Computed values

DFT (r2SCAN) run on Bi5Ga2O12 (space group C2/m, #12) finished: formation energy = -1.4 eV per atom
r2SCAN+rVV10 run on HgMg3Se4 (space group P-43m, #215) finished: formation energy = -1.1 eV per atom
DFT (r2SCAN) run on AsNiTa2 (space group P2_1/m, #11) finished: formation energy = -0.5 eV per atom
DFT (r2SCAN) run on RbCO2F (space group P21/m) finished: formation energy = -2.0 eV per atom
DFT (r2SCAN) run on GePd (space group P4/nmm, #129) finished: formation energy = -0.3 eV per atom
r2SCAN+rVV10 run on GdSiBr (space group P-3m1) finished: formation energy = -1.4 eV per atom
r2SCAN+rVV10 run on Ga3Ru4Ta (space group I4/mmm, #139) finished: formation energy = -0.5 eV per atom
r2SCAN+rVV10 run on O4Sn2Ti (space group P4_2/mbc, #135) finished: formation energy = -2.3 eV per atom
hybrid DFT (HSE06) run on Al2CaS2Se2 (space group Cccm, #66) finished: formation energy = -1.5 eV per atom
DFT (r2SCAN) run on Al6FeGa2 (space group P-62m, #189) finished: formation energy = 0.0 eV per atom
r2SCAN+rVV10 run on Ba8K2O10 (space group P1, #1) finished: formation energy = -2.4 eV per atom
r2SCAN+rVV10 run on ScIn2S4 (space group R-3m) finished: formation energy = -1.1 eV per atom
hybrid DFT (HSE06) run on Ni2O(SO4) (space group C2/m) finished: formation energy = -1.5 eV per atom
DFT (r2SCAN) run on Ga2LaRu (space group Cmcm, #63) finished: formation energy = -0.6 eV per atom
DFT-PBEsol run on N3Y4 (space group R-3m, #166) finished: formation energy = -1.6 eV per atom
DFT (r2SCAN) run on Al2C3Zr5 (space group R-3m, #166) finished: formation energy = -0.8 eV per atom
DFT-PBEsol run on B3Pd7 (space group P6_3mc, #186) finished: formation energy = -0.3 eV per atom
DFT (r2SCAN) run on InNi3 (space group Pm-3m, #221) finished: formation energy = 0.0 eV per atom; vs lab value: InNi3 (P63/mmc): formation enthalpy -47.1 kJ/mol (at 298 K)
DFT (r2SCAN) run on BaBi2O4 (space group C2/m, #12) finished: formation energy = -1.8 eV per atom
r2SCAN+rVV10 run on In3RbS5 (space group P2/m, #10) finished: formation energy = -1.0 eV per atom
DFT (r2SCAN) run on Hg3Mg8RhS12 (space group P1, #1) finished: formation energy = -1.1 eV per atom
DFT (r2SCAN) run on BaO4Sr (space group C2/m, #12) finished: formation energy = -2.0 eV per atom
DFT (r2SCAN) run on Cd16FeSi15N32 (space group P1) finished: formation energy = -0.7 eV per atom
DFT (r2SCAN) run on CoMg8Pd40Sb7 (space group I4/mmm, #139) finished: formation energy = -0.5 eV per atom